HSE06 run on TlCuMnSe2 (#119) finished: calculated Eg (direct) = 1.97 eV, calculated band gap including spin-orbit coupling = 1.68 eV
r2SCAN with independent particles and r2SCAN's gap, at long wavelengths run on Zn2SnGeAs4 (I-4) finished: IPA birefringence Δn(0) in the static limit = 0.007, static refractive index in the independent-particle approximation = 3.76
r2SCAN+rVV10 run on K3Cu4Se4 (#38) finished: net spin moment = 0.0 μB/atom
r2SCAN+rVV10 run on TlPbTeBr (#63) finished: net spin moment = 0.0 μB/atom
r²SCAN run on TlBiTe2 (#166) finished: calculated Eg (direct) = 0.66 eV
r²SCAN run on Lu3Ni2B2N3 (I4/mmm) finished: atomic volume = 11 Å^3/atom
isotropic Eliashberg theory in r2SCAN run on Th2In (I4/mcm) finished: r2SCAN-based critical temperature within the isotropic Migdal–Eliashberg formalism = 0.2 K
r2SCAN+rVV10 run on RbPH2S4 (#43) finished: pressure derivative of the average refractive index (dn/dP) = 72.42 10⁻³ per GPa, maximum acousto-optic figure of merit M2 for longitudinal waves = 150.07 10⁻¹⁵ s³/kg, highest value of the Brillouin figure n⁷p²/(ρv) = 1983.3 10⁻⁹ m² s/kg
r2SCAN+rVV10 run on ordered LiBr0.75Cl0.25 (#166) finished: net spin moment = 0.0 μB/atom
r2SCAN+rVV10 run on GeP2Br2 (#4) finished: energy separation to the next band at the valence band maximum = 1.54 eV, minimum interband spacing to the next-higher band over near-edge electron states = 0.26 eV, minimum splitting between the top two valence bands near the VBM = 1.19 eV, absolute CBM offset between spin channels = 0.00 eV, abs(Ev↑ − Ev↓) = 0.00 eV, average in-plane hole effective mass = 0.31 m0
r²SCAN run on Ca3YbN (R3m) finished: E_form = -0.5 eV/atom
r²SCAN run on InHBr2 (#71) finished: density = 4.54 g/cm3, energy of cohesion = 2.46 eV/atom
r2SCAN, from the Fermi surface run on CaZnSi (#194) finished: average plasma frequency = 1.54 eV
HSE06 run on SnGeOF2 (C2/m) finished: calculated band gap = 3.9 eV
r²SCAN run on TaO2(OCN) (P21) finished: ε∞ = 3.58, lowest zone-center optical phonon frequency = 27 cm⁻¹, highest zone-centre phonon wavenumber with the longitudinal-optical (LO) correction = 2371 cm⁻¹, total width of the hyperbolic bands = 705 cm⁻¹
PBE run on Li2AgPb (#225) finished: net spin moment = 0.0 μB/atom
HSE06 run on LiSbSe2 (#43) finished: calculated band gap = 0.8 eV
r²SCAN run on K3Si3B2O10Cl (C2) finished: E_form = -2.7 eV/atom
HSE06 run on BaHgTeS (Cmc21) finished: calculated band gap = 1.4 eV
vdW-DF3-opt2 run on 1T-LiTiS2 finished: atomic volume = 15 Å^3/atom [observed: volume 16.03 Å³/atom (diffraction)]
r2SCAN+rVV10 run on RbNdO2 (#227), nonmagnetic calculation (remark: 4f levels left out) finished: calculated band gap = 3.2 eV
r2SCAN, from the optical spectrum run on ThNiSi (#194) finished: plasma frequency of the Drude term = 2.42 eV
r2SCAN+rVV10 run on GeSiAs2 (P63/mmc) finished: maximum eigenvalue of the hole effective-mass tensor = 0.868 m0, energy separation to the next band at the valence band maximum = 0.89 eV, heavier-carrier mean m* = 0.28 m0, electron–hole directional contrast = 8.6
PBEsol run on NaZr2CO2 (#164) finished: atomic volume = 12 Å^3/atom